First-principles data

VAu2 [Cmcm] by optB88-vdW -> volume per atom 16.8 Å³ per atom [measured: volume = 15.93 Å³/atom (diffraction)]
β-FeSe [P4/nmm] by revTPSS -> speed of sound for longitudinal waves 2.87 km s⁻¹, v_T 1.84 km s⁻¹, Debye temperature θ_D 191 K [measured: Debye temperature = 200 K (roughly, from the speeds of sound, on a single crystal)]
seligmannite PbCuAsS3, r²SCAN-relaxed geometry by LC-ωPBE -> theoretical energy band gap 6.03 eV [measured: band gap = 1.31 eV (orthorhombic)]
EuVO4 [I41/amd] by AM05 -> lattice parameter a 7.262 angstrom, cell length c 6.334 angstrom [measured: a = 7.241, c = 6.368 Å (zircon, 300 K, powder XRD)]
Li2In2GeSe6 [Cc] by rVV10 -> formation energy -0.66 eV per atom
W18O49 [P2/m] by rev-vdW-DF2 -> spin magnetic moment of W 0.00 Bohr magnetons
LaCuOTe [P4/nmm] by SCAN -> volume per atom 20.2 Å³ per atom
Na2SiO3 [Cmc21] by MS2 -> formation energy -2.39 eV per atom [measured: formation enthalpy = -372.06 kcal/mol (298 K, crystalline, from the elements)]